Computed values

We ran PBEsol on the (001) surface of SnO2 in Fd-3m (6.7 Å film) and found that its ionization potential is 6.38 eV. In the lab, SnO2 (rutile, P42/mnm) shows an ionisation energy of 8.5 eV.